Simulation summary

Q: What does r²SCAN+rVV10 give for Ru2CuOI6 [P-1]?
A: The density is 5.94 g/cc, the signed distance to the hull of all other phases (positive above) is 70 meV atom⁻¹, the cohesive energy is 3.16 eV/atom and the D(E_F) is 0.37 per eV per atom.

Task: estimate the r²SCAN+rVV10 result for TaGaPtTe5 [P6_3mc].
Answer: ΔE_f -0.33 eV/atom

Task: estimate the r²SCAN+rVV10 result for Se4O4 [I4].
Answer: density 3.69 g/cc and cohesive energy 2.97 eV/atom

Q: What does r²SCAN+rVV10 give for alpha-HfSrSe3?
A: The volume per atom is 25.4 Å^3/atom.

Task: estimate the DFT-r2SCAN result for the (100) surface of Cs4Mg3F10 [Cmce].
Answer: surface energy per unit area 0.40 J/m²

Task: estimate the SCAN result for Ga2La4SbP [Amm2].
Answer: volume per atom 30.6 Å^3/atom

Task: estimate the r²SCAN+rVV10 result for Cu3SnO4 [C2/m].
Answer: largest atomic magnetic moment 0.62 μ_B, magnetisation μ_0M 0.00 T and lowest energy among non-FM spin configurations, referenced to FM -7.5 meV per magnetic atom

Task: estimate the DFT-r2SCAN result for the (310) surface of Mn2TiSn [Fm-3m].
Answer: surface energy per unit area 1.49 J/m²

Q: What does DFT-r2SCAN give for TiZrO4 [Pca2_1]?
A: The K_0 is 189 GPa.
Experimentally, TiZrO4 (columbite-type (alpha-PbO2), disordered cations, Pbcn) has a bulk modulus of 144 GPa (ceramic, 300 K, high-pressure x-ray diffraction).

Q: What does r²SCAN+U, by a search for non-collinear orders give for GaSc2Fe3O9 [P-3c1]?
A: The M_tot (noncollinear) is 0.00 μB per formula unit.

Q: What does r²SCAN+U give for BaLaAgFeO5 [P4/nmm]?
A: The net magnetization is 0.00 μB/atom.

Task: estimate the DFT-PBEsol result for Sn2Co4Ti2HfSb [Imm2].
Answer: density 9.13 g/cc, signed distance to the hull of all other phases (positive above) 62 meV atom⁻¹ and D(E_F) 0.51 per eV per atom

Task: estimate the DFT-r2SCAN result for NbTaZr4N6 [Pm].
Answer: density 8.66 g/cc, signed distance to the hull of all other phases (positive above) 65 meV atom⁻¹, cohesive energy 7.18 eV/atom and D(E_F) 0.06 per eV per atom

Task: estimate the DFT-HSE06 result for Ti2LiNaH2F12 [C2/c].
Answer: calculated smallest valence-to-conduction band separation at the same k-point 6.87 eV

Q: What does DFT-r2SCAN give for Be8Pd7Fe [Pm-3m]?
A: The volume per atom is 10.8 Å^3/atom.

Q: What does r²SCAN+U give for Co2LiF6 [C2]?
A: The density is 3.96 g/cc.